Computed values

Q: What does DFT (r2SCAN) give for NaBiS2 (I41/amd)?
A: The density is 5.254 g/cm³, the mean distance to the nearest neighbour is 2.818 Å, the lattice constant a is 5.660 Å, the lattice constant c is 11.69 Å and the shortest distance from Bi to another atom is 2.813 Å.

Task: estimate the MACE-MPA-0+D3(BJ) (machine-learned potential) result for PbSiN2 (P3m1).
Answer: volume 15.9 Å³/atom

Q: What does DFT (PBE) give for NdNiGe₄ (#65)?
A: The volume is 19.6 Å³/atom.

As measured, LiLa2RuO6 (P21/c) has a volume of 12.20 Å³/atom (diffraction).
Q: What does DFT (PBE) give for double perovskite LiLa₂RuO₆?
A: The volume is 12.7 Å³/atom.

As measured, HgTe (F-43m) has a shear modulus of 14.7 GPa and a Young's modulus of 39.4 GPa (290 K, Hill average from single-crystal stiffnesses).
Q: What does MACE-MPA-0 (machine-learned potential) give for wurtzite HgTe (P63mc)?
A: The shear modulus (Hill average) is 13.20 GPa, the Young's modulus (Hill average) is 35.19 GPa, the elastic constant C11 is 56.11 GPa, the elastic constant C12 is 30.38 GPa, the elastic constant C13 is 21.70 GPa and the elastic constant C33 is 56.59 GPa.

Task: estimate the DFT (PBEsol) result for YB6 (Pm-3m).
Answer: density of states within about 0.2 eV of the Fermi level 0.125 states/eV per atom

Task: estimate the SevenNet-l3i5+D3(BJ) (machine-learned potential) result for Ga₄TeSe₃ (#156) (remark: without LO-TO splitting).
Answer: highest zone-center phonon 274 cm-1

Task: estimate the DFT (LDA) result for Ag3In (Cmmm) (remark: doubtful: it includes the strain energy of another functional's geometry).
Answer: energy relative to the Cm structure 72.65 meV/atom